At the PBEsol level, Y3Sc3RhPbSi in P-6 shows a volume per atom of 23.1 Å³ per atom.
According to HSE06, Zn$_{3}$Au$_{5}$ in P4/mmm (+0.5% biaxial strain parallel to (001)) has a volume per atom of 16.4 Å³ per atom.
According to HISS+SOC, IrFeYSi$_{2}$ in I$\bar{4}$m2 (-1% biaxial strain parallel to (001)) has a volume per atom of 15.2 Å³ per atom.
At the PET-MAD-S 1.6 (machine-learned potential) level, ordered In$_{0.25}$Al$_{0.75}$Sb$_{0.25}$As$_{0.75}$ in P3m1 shows a volume per atom of 25.8 Å³ per atom.
At the vdW-DF-cx level, In$_{2}$AgH$_{7}$ in R$\bar{3}$m shows a volume per atom of 11.2 Å³ per atom.
According to LDA, Ni$_{2}$CoTi$_{2}$Si$_{4}$ in P$\bar{3}$m1 has a volume per atom of 13.4 Å³ per atom.
At the r²SCAN+D3(BJ) level, 1T-SiTe$_{2}$ (ε_[11$\bar{2}$0] = -3%, uniaxial) shows a volume per atom of 27.5 Å³ per atom.
According to r²SCAN, AlAgSiO$_{4}$ in I$\bar{4}$ has a volume per atom of 13.7 Å³ per atom.
According to LDA, SbOCl in P4/nmm has a volume per atom of 16.8 Å³ per atom. In the lab, SbOCl (P21/c) shows a volume of 22.66 Å³/atom (diffraction).
According to HSE06, ordered CdS$_{0.5}$Te$_{0.5}$ in R3m (R3m ordering, 50% unlike pairs) has a volume per atom of 30.2 Å³ per atom.
At the PET-OMat-S (machine-learned potential) level, ordered MgHfSb$_{0.5}$As$_{0.5}$ in Cmcm (+1% biaxial strain parallel to (001)) shows a volume per atom of 22.2 Å³ per atom.
According to r²SCAN+D3(BJ), ordered PtS$_{0.2}$Se$_{0.8}$Te in P3m1 (+1% biaxial strain parallel to (0001)) has a volume per atom of 22.2 Å³ per atom.